- rhombohedral In3Al2N4Sb (R3m): r2SCAN lattice constant a 3.536 Å, lattice constant c 46.04 Å, density 5.758 g/cm³, mean distance to the nearest neighbour 2.116 Å, shortest distance from N to its first shell of neighbours 1.830 Å, longest distance from N to its first shell of neighbours 2.266 Å
- tetragonal RaAgSF (P4/nmm), uniaxially strained by +3% along [001]: HSE06 lattice constant a 4.299 Å, lattice constant c 9.835 Å, density 7.034 g/cm³, mean distance to the nearest neighbour 2.712 Å, shortest distance from F to its first shell of neighbours 2.723 Å, longest distance from F to its first shell of neighbours 3.040 Å
- orthorhombic Sc3InAl2N6 (Amm2), uniaxially strained by +1.2% along [010]: HSE06 lattice constant a 4.413 Å, lattice constant b 4.494 Å, lattice constant c 12.95 Å, density 5.014 g/cm³, mean distance to the nearest neighbour 2.077 Å, shortest distance from N to its first shell of neighbours 1.996 Å
- monoclinic La2YScO6 (P2_1/c), ε_biax = -0.8% in the (001) plane: HSE06 lattice constant a 5.711 Å, lattice constant b 5.896 Å, lattice constant c 10.10 Å, density 5.979 g/cm³, mean distance to the nearest neighbour 2.174 Å, shortest distance from Y to its first shell of neighbours 2.218 Å
- V2MoNi (P4/mmm): r2SCAN lattice constant a 4.111 Å, lattice constant c 3.103 Å, density 8.123 g/cm³, mean distance to the nearest neighbour 2.575 Å, shortest distance from V to its first shell of neighbours 2.575 Å, longest distance from V to its first shell of neighbours 3.103 Å
- rhombohedral Pt3Cu4 (R3m), ε_biax = -2% in the (0001) plane: r2SCAN lattice constant a 2.639 Å, lattice constant c 45.60 Å, density 15.21 g/cm³, mean distance to the nearest neighbour 2.583 Å, shortest distance from Pt to its first shell of neighbours 2.639 Å, longest distance from Pt to its first shell of neighbours 2.944 Å
- SrAg2Sn2 (P4/nmm): r2SCAN lattice constant a 4.663 Å, lattice constant c 11.73 Å, density 7.040 g/cm³, mean distance to the nearest neighbour 2.919 Å
- monoclinic FeMnPtPd2Ni3 (Pm), external pressure of 1.5 GPa: PBEsol lattice constant a 4.537 Å, lattice constant b 2.657 Å, lattice constant c 8.536 Å, density 11.43 g/cm³, mean distance to the nearest neighbour 2.537 Å, shortest distance from Fe to its first shell of neighbours 2.557 Å
- monoclinic Sc4TeSe5 (C2), uniaxially strained by +2.4% along [100]: HSE06 lattice constant a 12.14 Å, lattice constant b 6.788 Å, lattice constant c 7.488 Å, density 4.580 g/cm³, mean distance to the nearest neighbour 2.697 Å, shortest distance from Te to its first shell of neighbours 2.861 Å
- tetragonal Be2SnSiP4 (I-4): r2SCAN lattice constant a 5.260 Å, lattice constant c 10.54 Å, density 3.288 g/cm³, mean distance to the nearest neighbour 2.230 Å
- orthorhombic Lu3Fe4Ge4 (Immm): PBE lattice constant a 4.084 Å, lattice constant b 6.771 Å, lattice constant c 13.21 Å
- MoMn3Pd12 (P4/mmm), at 6 GPa: PBEsol lattice constant a 3.828 Å, lattice constant c 15.31 Å, density 11.38 g/cm³, mean distance to the nearest neighbour 2.686 Å, shortest distance from Mo to its first shell of neighbours 2.692 Å, longest distance from Mo to its first shell of neighbours 2.707 Å
- tetragonal Ru3Co2 (I4/mmm), uniaxially strained by +2.4% along [001]: PBEsol lattice constant a 2.596 Å, lattice constant c 18.22 Å, density 11.39 g/cm³, mean distance to the nearest neighbour 2.528 Å, shortest distance from Co to its first shell of neighbours 2.458 Å, longest distance from Co to its first shell of neighbours 2.596 Å
- cubic MnCo2Ge (Fm-3m): r2SCAN lattice constant a 5.686 Å, density 8.866 g/cm³, mean distance to the nearest neighbour 2.462 Å, shortest distance from Ge to its first shell of neighbours 2.462 Å, longest distance from Ge to its first shell of neighbours 2.462 Å [lab value: a = 5.74 Å (L2_1 Heusler)]
- FrKScAgCl6 (F-43m): HSE06 lattice constant a 10.50 Å, density 3.599 g/cm³, mean distance to the nearest neighbour 2.764 Å
- B4BiAsSb2 (Amm2), +1.6% biaxial strain in the (001) plane: HSE06 lattice constant a 3.719 Å, lattice constant b 7.445 Å, lattice constant c 10.25 Å, density 6.678 g/cm³, mean distance to the nearest neighbour 2.192 Å, shortest distance from As to its first shell of neighbours 2.129 Å
- trigonal MoNi3Si5 (P3m1): r2SCAN lattice constant a 3.736 Å, lattice constant c 9.964 Å, density 5.687 g/cm³, mean distance to the nearest neighbour 2.310 Å
- NaSrSnNbO6 (F-43m): HSE06 lattice constant a 7.993 Å, density 5.440 g/cm³, mean distance to the nearest neighbour 2.142 Å
- vanadium(IV) oxide(R): r2SCAN lattice constant a 4.540 Å, lattice constant c 2.831 Å, density 4.722 g/cm³, mean distance to the nearest neighbour 1.910 Å, shortest distance from V to its first shell of neighbours 1.910 Å, longest distance from V to its first shell of neighbours 1.928 Å [lab value: a = 4.55, c = 2.86 Å (R), density = 4.65 g/cm³ (C4 (rutile type))]
- rhombohedral Pb2Ge5SeTe6 (R3m): PBEsol lattice constant a 4.228 Å, lattice constant c 74.32 Å, density 7.023 g/cm³, mean distance to the nearest neighbour 2.912 Å
- BaZrN2 (R-3m), +0.8% biaxial strain in the (10-10) plane: r2SCAN lattice constant a 3.412 Å, lattice constant c 19.06 Å, density 6.610 g/cm³, mean distance to the nearest neighbour 2.418 Å, shortest distance from N to its first shell of neighbours 2.287 Å, longest distance from N to its first shell of neighbours 2.305 Å
- rhombohedral CsErS2 (R-3m): PBEsol lattice constant a 4.043 Å, lattice constant c 23.56 Å, density 5.440 g/cm³, mean distance to the nearest neighbour 2.904 Å [lab value: a = 4.039, c = 24.017 Å]
- monoclinic AgGaSe2O8 (C2/m), uniaxially strained by +2.4% along [001]: HSE06 lattice constant a 8.302 Å, lattice constant b 5.386 Å, lattice constant c 7.777 Å, density 4.431 g/cm³, mean distance to the nearest neighbour 1.715 Å, shortest distance from Ga to its first shell of neighbours 1.935 Å
- hexagonal CsRbLa2O4 (P-6m2), uniaxially strained by -1% along [1-100]: HSE06 lattice constant a 3.716 Å, lattice constant c 13.48 Å, density 5.728 g/cm³, mean distance to the nearest neighbour 2.599 Å, shortest distance from O to its first shell of neighbours 2.447 Å, longest distance from O to its first shell of neighbours 2.464 Å
- rhombohedral TiHfN2 (R-3m): r2SCAN lattice constant a 3.117 Å, lattice constant c 15.11 Å, density 9.973 g/cm³, mean distance to the nearest neighbour 2.188 Å, shortest distance from Hf to its first shell of neighbours 2.213 Å, longest distance from Hf to its first shell of neighbours 2.213 Å
- monoclinic C6H6O4 (P2_1), external pressure of 4 GPa: r²SCAN+D3(BJ) lattice constant a 5.176 Å, lattice constant b 6.898 Å, lattice constant c 6.945 Å, density 1.907 g/cm³, mean distance to the nearest neighbour 1.160 Å, shortest distance from H to its first shell of neighbours 1.073 Å [lab value: C6H6O4 (P21): a = 5.753, b = 7.029, c = 7.815 Å (single crystal, 173 K, single-crystal X-ray diffraction, on the paper's own axes)]
- monoclinic IrCo2Ni8 (C2/m), uniaxially strained by -2% along [010]: PBEsol lattice constant a 12.77 Å, lattice constant b 3.423 Å, lattice constant c 5.586 Å, density 10.98 g/cm³, mean distance to the nearest neighbour 2.435 Å, shortest distance from Ni to its first shell of neighbours 2.425 Å
- trigonal AuSnBi (P3m1): PBEsol lattice constant a 4.205 Å, lattice constant c 5.069 Å, density 11.22 g/cm³, mean distance to the nearest neighbour 2.793 Å
- MnIrO4 (P2/m), +1% biaxial strain in the (100) plane: r²SCAN+rVV10 (remark: doubtful) lattice constant a 4.588 Å, lattice constant b 3.026 Å, lattice constant c 5.198 Å, density 7.716 g/cm³, mean distance to the nearest neighbour 1.940 Å, shortest distance from Mn to its first shell of neighbours 1.916 Å
- trigonal CdMg2ZnS4 (P3m1), P3m1 site ordering, fraction of unlike pairs = 20%: HSE06 lattice constant a 4.000 Å, lattice constant c 13.09 Å, density 3.248 g/cm³, mean distance to the nearest neighbour 2.425 Å
- triclinic Mg3HgZn2S6 (P1), Cm site ordering, fraction of unlike pairs = 40%: PBEsol lattice constant a 3.947 Å, lattice constant b 7.554 Å, lattice constant c 9.447 Å, density 3.779 g/cm³, mean distance to the nearest neighbour 2.383 Å
- tetragonal NpIr2Si2 (P4/nmm), uniaxially strained by +2.25% along [001]: PBEsol (remark: not the ground state) lattice constant a 4.050 Å, lattice constant c 10.03 Å, density 13.68 g/cm³, mean distance to the nearest neighbour 2.536 Å, shortest distance from Np to its first shell of neighbours 3.079 Å, longest distance from Np to its first shell of neighbours 3.273 Å